DFT results

DFT (LDA) gives monoclinic Cd$_8$Se$_3$Te$_5$ in Pm (uniaxial [010] strain of -2.4%) (remark: doubtful: the gap is so narrow that the bands may be crossed or inverted) a calculated band gap of 0.1 eV. DFT-PBE predicts that a free-standing 2D crystal of SnTe$_4$Zr has a density of states within about 0.2 eV of the Fermi level of 0.357 states/eV per atom and a mean in-plane Young's modulus of the sheet of 31.07 N/m. DFT-PBEsol predicts that monoclinic Mg$_3$O$_5$Zn$_2$ in C2/m (remark: doubtful) has a hole mass (harmonic mean over directions) of 0.965 m_e. MACE-MPA-0 (machine-learned potential) gives Ta2Te5 in I4/mmm a lowest optical phonon at the zone centre (negative if imaginary) of -48.41 cm⁻¹. DFT-r2SCAN predicts that a free-standing 2D crystal of Bi$_4$Se$_3$Te$_3$ has a mean electron mass of 0.12 m_e. DFT (LDA) predicts that PbAlS2F in P4/mmm has a volume of 17 Å³/atom. r²SCAN+rVV10 predicts that fluorite-type NiSi$_2$ has a volume of 13 Å³/atom. Measurements on it find a volume of 13.17 Å³/atom (diffraction). DFT-r2SCAN predicts that cubic F$_6$K$_2$Mn has a net moment of 0.3 μB/atom. DFT-PBE gives monoclinic GePt$_4$Si$_3$ in Pm an energy of formation of -0.6 eV/atom. DFT-PBE predicts that sphalerite TeZn (uniaxial [110] strain of +3%) has a volume of 30 Å³/atom. When unstrained TeZn (F-43m) is measured, the volume is 28.22 Å³/atom (diffraction). DFT-PBE predicts that rh-In$_2$O$_3$ has a calculated smallest direct gap of 1.308 eV. Experiment gives In2O3 (cubic, Ia-3) a band gap of 2.8 eV (direct). PET-OMat-S (machine-learned potential) predicts that trigonal As$_2$O$_6$Sr in P$\bar{3}$1m has a bulk modulus of 110 GPa.